{"compound": "zinc-blende ZnS", "space_group": "F4̄3m, #216", "system": "Si_S defect, 1 of 16 replaced", "method": "PBEsol", "substitution energy [eV]": 4.7}
{"compound": "hexagonal W₂Ru₃Ir₃", "space_group": "P6̄m2, #187", "system": "Hf_W defect (site 1 of 2), 1 of 6 replaced", "method": "HSE06", "DOS near EF (about ±0.4 eV) [states/eV per atom]": 0.396}
{"compound": "cubic MnFeAl₂", "space_group": "Fm3̄m, #225", "method": "WC", "DOS near EF (about ±0.2 eV) [states/eV per atom]": 1.152, "average vF [10⁵ m/s]": 2.207, "spin polarization P close to the Fermi level [%]": -83.55, "maximum local spin moment [Bohr magnetons]": 2.089}
{"compound": "rhombohedral Ca₂BiSb", "space_group": "R3m, #160", "system": "(112̄0) surface plane, 9.8 Å thick", "method": "MS-B86bl", "valence band maximum below the vacuum level [eV]": 3.7}
{"compound": "wolframite-type ScNbO₄", "space_group": "P2/c, #13", "system": "Pb_Sc defect, 1 of 4 replaced", "method": "PBEsol", "calculated max. energy gap near EF [eV]": 1.674, "calculated energy of the lowest unoccupied state relative to the highest occupied state [eV]": 0.000, "experimental value": "undoped ScNbO4 (monoclinic wolframite-type, P2/c): band gap = 4.8 eV (powder, UV-vis diffuse reflectance)"}
{"compound": "orthorhombic Zn₂SSe", "space_group": "Pmc2₁, #26", "method": "PET-OMat-S (machine-learned potential)", "formation enthalpy [eV/atom]": -0.8}
{"compound": "tetragonal HfZr₄Co₅", "space_group": "P4/mmm, #123", "system": "Ti_Zr defect (site 1 of 2), 1 of 16 replaced", "method": "PBEsol", "remark": "doubtful", "total spin magnetic moment of the cell [Bohr magnetons]": 11.83, "maximum local spin moment [Bohr magnetons]": 0.779}
{"compound": "cubic HfRhCuZn", "space_group": "F4̄3m, #216", "system": "(110) surface plane, 6.6 Å thick", "method": "r2SCAN+SOC", "remark": "doubtful: it includes the strain energy of another functional's geometry", "surface formation energy [J/m2]": 1.7}
{"compound": "monoclinic LaY₅As₃P₃", "space_group": "Cm, #8", "method": "AM05", "remark": "doubtful: it includes the strain energy of another functional's geometry", "formation enthalpy [eV/atom]": -1.6}
{"compound": "cubic V₄SbSe₈", "space_group": "F4̄3m, #216", "system": "(001) surface plane, 5.1 Å thick", "method": "HISS", "maximum local spin moment [Bohr magnetons]": 2.012}
{"compound": "orthorhombic CsLi₂Sb", "space_group": "Pmmn, #59", "system": "Sn_Sb defect, 1 of 8 replaced", "method": "PBEsol", "calculated max. energy gap near EF [eV]": 0.637, "calculated energy of the lowest unoccupied state relative to the highest occupied state [eV]": 0.000}
{"compound": "B2Al3In3Sb4As4", "space_group": "C2", "method": "PBEsol", "energy relative to the composition-weighted average of BAl₃Sb₂As₂ and BIn₃Sb₂As₂ in their Cmm2 forms [meV atom⁻¹]": 11.51}
{"compound": "monoclinic Ba₂SnBi₂", "space_group": "Cc, #9", "system": "Sr_Ba defect (7-fold site), 1 of 12 replaced", "method": "HISS+SOC", "calculated energy of the lowest unoccupied state relative to the highest occupied state [eV]": 0.076}
{"compound": "orthorhombic Si₄C₃Ge", "space_group": "Pmn2₁, #31", "system": "neutral V_Ge defect, periodic cell with 32 atoms", "method": "r2SCAN+SOC", "DOS near EF (about ±0.4 eV) [states/eV per atom]": 0.106}
{"compound": "tetragonal Rb₂PdH₄", "space_group": "I4/mmm, #139", "system": "(100) surface plane, 6.0 Å thick", "method": "PBEsol+DMFT", "largest long-lived d-shell local moment in the paramagnetic state [Bohr magnetons]": 0.000, "max. instantaneous d moment [Bohr magnetons]": 0.656}
{"compound": "monoclinic Mn₂Pt₂Ni₇", "space_group": "C2/m, #12", "method": "PBEsol+DMFT", "largest long-lived d-shell local moment in the paramagnetic state [Bohr magnetons]": 3.582, "max. instantaneous d moment [Bohr magnetons]": 3.735}
{"compound": "YSc2In2N5", "space_group": "I4/mmm", "method": "PBEsol", "harmonic mean of the directional hole effective masses [m_0]": 0.313, "VRH shear modulus G [GPa]": 119.5, "Young's modulus (Voigt–Reuss–Hill average) [GPa]": 294.4, "elastic stiffness coefficient c11 [GPa]": 357.7, "elastic stiffness coefficient c12 [GPa]": 81.80}
{"compound": "rhombohedral InGaZnO₄", "space_group": "R3m, #160", "system": "Bi_In defect, 1 of 4 replaced", "method": "AM05", "remark": "doubtful: it includes the strain energy of another functional's geometry", "substitution energy [eV]": 1.6}
{"compound": "LaCuO3", "space_group": "P21/c", "system": "neutral O vacancy (site 3 of 3), 40-atom cell, from the pure elements", "method": "r2SCAN+D4", "formation enthalpy [eV]": 1.6}
{"compound": "hexagonal Y₄ZnN₃", "space_group": "P6₃/mmc, #194", "system": "neutral Hᵢ defect, periodic cell with 48 atoms", "method": "HSE06", "DOS near EF (about ±0.4 eV) [states/eV per atom]": 0.298}
{"compound": "triclinic Ga₃Al₂PAs₄", "space_group": "P1, #1", "system": "neutral Al_As defect (site 4 of 4), periodic cell with 30 atoms", "method": "r2SCAN+rVV10", "remark": "doubtful", "total spin magnetic moment of the cell [Bohr magnetons]": 0.134, "maximum local spin moment [Bohr magnetons]": 0.019}
{"compound": "TiNb2Mo5", "space_group": "I4/mmm", "system": "Cr substituting for Mo (next to 2 Mo, 4 Nb and 2 Ti), 5% Cr", "method": "PBEsol", "remark": "doubtful: the k-mesh, or the interpolation on it, may be too coarse", "DOS near EF (about ±0.4 eV) [states/eV per atom]": 0.783}
{"compound": "gahnite (ZnAl₂O₄)", "system": "Nb_Zn defect, 1 of 8 replaced", "method": "r²SCAN", "substitution energy [eV]": 3.9}
{"compound": "cubic PtSbS", "space_group": "P2₁3, #198", "system": "neutral S_Pt defect, 24-atom supercell, referenced to the pure elements", "method": "PBEsol", "formation enthalpy [eV]": 2.1}